| formula | space group | case | theory | remark | result | measured |
|---|---|---|---|---|---|---|
| NaLiSiH₆ | F4̄3m, #216 | +1% [111] uniaxial strain, lateral dimensions fixed | PBEsol+D3(BJ) | - | calculated min. direct gap 1.864 eV | - |
| Pd2CoNi | P-6m2 | on the lattice of Fe2CoNi | SCAN | - | density of states N(E) averaged over approximately EF ± 0.2 eV 0.838 states/eV per atom; average band velocity magnitude at EF 4.316 10⁵ m/s; spin polarization near the Fermi level -68.69 %; largest single-site spin moment (m_max) 1.977 μ_B | - |
| Li₂GeMoO₆ | R3̄, #148 | [112̄0], [11̄00] shear strain component = +1.5% | DFT (PBEsol) | - | mean nearest-neighbour (NN) spacing 1.905 Å; minimum first-shell distance around O 1.882 Å; distance from O to its farthest first-shell neighbor 1.977 Å | - |
| V₂O₅ | I4/mmm, #139 | same cell size and shape as Ta₂O₅ | DFT (PBE) | - | mean nearest-neighbour (NN) spacing 1.921 Å; ⟨d⟩ from the V site to its 5 NNs 1.932 Å | - |
| ZnAl₂O₄ spinel | - | biaxially strained by -3% in the (001) plane | DFT (PBE) | without LO-TO splitting | ω_max(Γ) 764 1/cm | unstrained ZnAl2O4 (Fd-3m): highest zone-centre phonon 758 cm⁻¹ (single crystal, Raman) |
| Ni2In3 | P-3m1 | +1% biaxial strain in the (0001) plane | DFT (PBE) | - | volume 18.5 A^3/atom | unstrained Ni2In3 (P-3m1): volume 17.65 Å³/atom (diffraction) |
| Heusler VFe₂Sn | - | - | SevenNet-0 (machine-learned potential) | not the ground state | formation energy -0.06 eV per atom | - |
| TaWS₃Se | - | ultrathin sheet, ΔL/L0 = +2% along the in-plane direction orthogonal to a shortest lattice vector, other dimensions clamped | r2SCAN+rVV10 | doubtful | vacuum work function 5.81 eV | - |
| AlCu | P4/mmm, #123 | biaxially strained by +1% in the (110) plane | DFT (PBE) | - | volume 13.7 A^3/atom | unstrained AlCu (C2/m): volume 14.03 Å³/atom (diffraction) |
| α-NiS | P63/mmc | +2% uniaxial strain along [1-100] | r2SCAN meta-GGA | - | calculated band gap 0.00 eV | unstrained NiS (hexagonal NiAs-type, low-temperature phase, P63/mmc): band gap 0.15 eV (single crystal, optical reflectivity) |
| CuCrO₂ | C2/m, #12 | - | DFT (PBE) | - | volume 11.0 A^3/atom | CuCrO2 (R-3m): volume 10.91 Å³/atom (diffraction) |
| HgCd₂S₂Se | P3m1, #156 | biaxially strained by -0.8% in the (0001) plane | DFT (PBEsol) | - | a 4.158 Å; cell parameter along the c axis 10.34 Å; theoretical density 6.095 g cm⁻³; mean nearest-neighbour (NN) spacing 2.538 Å; minimum first-shell distance around S 2.509 Å; distance from S to its farthest first-shell neighbor 2.552 Å | - |
| ScAlBN3 | P3m1 | - | PET-OMAD-S (machine-learned potential) | without LO-TO splitting | ω_max(Γ) 1030 1/cm | - |
| body-centered cubic Ta | - | - | DFT (PBEsol) | - | theoretical density 17.04 g cm⁻³; mean nearest-neighbour (NN) spacing 2.840 Å; a 3.279 Å; min. NN distance for Ta 2.840 Å | density 16600 kg/m³, or 16.6 g/cm³ (at STP), a = 3.303 Å (body-centered cubic, 293 K) |
| ordered Ba₀.₅Ca₀.₅NbO₃ | Fm3̄m, #225 | same cell size and shape as BaSrNb₂O₆ | DFT (PBEsol) | - | incompressibility 180 GPa | - |
| As₂SeTe₂ | R3m, #160 | - | PET-OMat-S+D3(BJ) (machine-learned potential) | without LO-TO splitting | ω_max(Γ) 226 1/cm | - |